DFT results

## OTl2 (R-3m, #166)
HSE06+D3 results
theoretical least direct gap: 1.06 eV

## Tl2SnS3 (C2/m), on the r2SCAN+rVV10 structure
HSE06 with spin-orbit coupling results
theoretical band gap: 1.16 eV
lab value: band gap 1.44 eV (monoclinic)

## EuMnO3 (Pnma)
optB86b-vdW results
net magnetic moment: 0.63 μB per atom

## Ca2N (R-3m, #166)
r2SCANh results
bulk modulus: 37 GPa
lab value: bulk modulus 45 GPa (synchrotron powder XRD in a diamond-anvil cell at room temperature)